Formula, Space group, System, Theory, Remark, Result, expt.
LaAgAl2, P4/nmm, -, PET-OMAD-S (machine-learned potential), without LO-TO splitting, highest-frequency Γ mode without LO–TO splitting 243 cm⁻¹, -
ZnSe, Fm-3m, -, GGA-PBEsol, -, S-wave velocity of the polycrystalline material 2.427 km/s; θD from elastic constants 306.0 K, "ZnSe (F-43m): transverse speed of sound 2.46 km/s, Debye temperature 276 K"
LuTiN2, "P4/mmm, tetragonal", -, PET-OMAD-S (machine-learned potential), -, bulk modulus B0 202 GPa, -
CrPb2, "P6222, hexagonal", -, HSEsol, -, largest single-site spin moment (m_max) 4.258 μ_B, -
Ti2HfCN2, "I4/mmm, tetragonal", -, vdW-DF-C09, doubtful: it includes the strain energy of another functional's geometry, enthalpy of formation -1.79 eV per atom, -
cubic perovskite CsCdBr3, -, -, HSE06@PBE, -, theoretical direct band gap 2.209 eV, CsCdBr3 (P63/mmc): optical gap 4.1 eV (experimental value quoted from earlier work)
rock salt MgO, -, sheared by +4.5% between the [001] and [110] axes, GGA-PBEsol, -, G_VRH 124.3 GPa; polycrystalline Young's modulus (Hill) 295.4 GPa; strain energy per atom 8.531 meV/atom; stress in shear 6.489 GPa; Voigt-Reuss-Hill Poisson ratio ν_VRH 0.188, "unstrained MgO (Fm-3m): shear modulus 130.2 GPa (experimental value quoted from Sinogeikin and Bass), Poisson's ratio 0.18 (298 K); unstrained MgO (NaCl type, Fm-3m): Young's modulus 310 GPa (polycrystal)"
NiCu2Al, "F-43m, cubic", -, DFT-LDA, -, electronic density of states near the Fermi level (within about 0.2 eV) 0.377 states/eV per atom; ⟨vF⟩ 8.496 10⁵ m/s, -
beta-Sn, "I41/amd, tetragonal", ε_biax = +3% in the (001) plane, GFN1-xTB (tight binding), -, volume 23.4 A^3/atom, "unstrained Sn (I41/amd): volume 27.06 Å³/atom (298 K, diffraction)"
C54-TiSi2, -, at 12 gigapascals, PET-OMAD-S (machine-learned potential), -, volume 12.8 A^3/atom, TiSi2 (Fddd) at ambient pressure: volume 14.14 Å³/atom (diffraction)
MgCdSe2, "R3m, rhombohedral", -, PET-OMAD-S (machine-learned potential), -, bulk modulus B0 49 GPa, -
zinc-blende InP, F-43m, at 1 GPa, GFN1-xTB (tight binding), -, volume 26.3 A^3/atom, InP (F-43m) at ambient pressure: volume 25.27 Å³/atom (diffraction)